With MACE-MPA-0 (machine-learned potential), we obtain for a sheet of W2Se3Te (+1.5% uniaxial strain in its plane, at right angles to a shortest lattice vector) an E_strain of 2.244 meV per atom and a uniaxial stress (tension positive) of 1.446 N/m.
Calculations on LaSc2AlN4 (P2/m) with PBE yield a calculated electronic band gap of 0.37 eV.
With PBE, we obtain for Hf2ZrTiO8 (Pmm2) a calculated smallest direct gap of 2.350 eV.
With PBE+D3(BJ), we obtain for defect chalcopyrite cadmium indium selenide (I-4) a ΔE relative to I-42m of -0.29 meV per atom.
With HSEsol, we obtain for ZrCrN2 (P-3m1) (lattice fixed to that of ZrMoN2) a net magnetic moment μ of 0.66 μ_B/atom.
Calculations on ZnSe (P4/nmm) with PET-OMAD-S+D3(BJ) (machine-learned potential) yield an average volume per atom of 19.9 A^3/atom. In experiments on ZnSe (F-43m), the volume is 22.76 Å³/atom (diffraction).
With PBE, we obtain for CuGaPCl (I212121) ((001) in-plane biaxial strain of -1.5%, no out-of-plane cell relaxation) a calculated smallest direct gap of 0.904 eV.
With PBEsol, we obtain for Al2GeSiO7 (Cm) a lowest zone-center optical phonon frequency (negative if imaginary) of -46.08 cm⁻¹, an average electronic part of the relative permittivity of 3.239 and an orientationally averaged refractive index in the long-wavelength limit of 1.800.
Calculations on SrPbO2 (Pma2) with MACE-MPA-0 (machine-learned potential) (remark: without LO-TO splitting) yield a top zone-centre optical mode of 310 cm⁻¹.
With AM05, we obtain for orthorhombic platinum silicide (Pnma) an E_f of -0.75 eV per atom. In the lab, it shows a formation enthalpy of -120 kJ/mol (298.15 K).
With PBE, we obtain for Pb2ZrSnO6 (P4/mmm) an average volume per atom of 14.4 A^3/atom.
Calculations on beta-germanium nitride (P63/m) (+1.5% (0001) biaxial strain) with HSE06@PBE yield a calculated electronic band gap of 3.23 eV.
With r2SCAN, we obtain for WAl (Cmmm) a ρ_calc of 11.52 g/cm³, an average nearest-neighbor distance ⟨dNN⟩ of 2.687 angstrom, a unit-cell parameter a of 3.263 angstrom, a unit-cell edge length b of 4.361 angstrom, a lattice parameter c of 4.269 angstrom and a W-site bond length averaged over the 14 nearest neighbours of 2.884 angstrom.
With HSE06, we obtain for ScAlN2 (Pna21) (-0.75% (100) biaxial strain) a calculated electronic band gap of 3.68 eV.
Calculations on Ir2Se3Te (P3m1) with optB86b-vdW yield a density of electronic states g(E) within roughly 0.2 eV on either side of the Fermi level of 0.720 states/eV per atom.
With Stillinger-Weber (force field), we obtain for wurtzite ZnS (P63mc) (started as wurtzite) an average volume per atom of 19.7 A^3/atom. As measured, ZnS (P63mc) has a volume of 19.81 Å³/atom (diffraction).
Calculations on MgCd2Zn3Se6 (P31m) (uniaxial ε_[1-100] = +2.4%, ε⊥ = 0) with PBEsol yield a direction-averaged hole mass mh (harmonic mean) of 0.275 m_e.
Calculations on CuCoTiO4 (Imma) with PBEsol yield a longest Ti–neighbour distance in the first coordination sphere of 1.978 angstrom.
Calculations on Zn4InAlO7 (P63/mmc) with SevenNet-0 (machine-learned potential) yield a C44 of 42.08 GPa.
Calculations on Ga3AsP2O12 (C2) (+1.6% (001) biaxial strain) with CHGNet 0.3.0 (machine-learned potential) yield an average volume per atom of 14.4 A^3/atom.
Calculations on VZrCN (R3m) with PBE yield an average volume per atom of 10.7 A^3/atom.
Calculations on gray arsenic (R-3m) with PBE+D3(BJ) yield an average volume per atom of 20.9 A^3/atom. When it is measured, the volume is 21.52 Å³/atom (299 K, diffraction).
Calculations on GeTi2O6 (C2) with r2SCAN (remark: doubtful) yield a direction-averaged hole mass mh (harmonic mean) of 4.153 m_e.
Calculations on Cs2SnI6 (Fm-3m) (-3% biaxial strain in the (001) plane) with HSE06+D3(BJ) yield a calculated electronic band gap of 0.44 eV.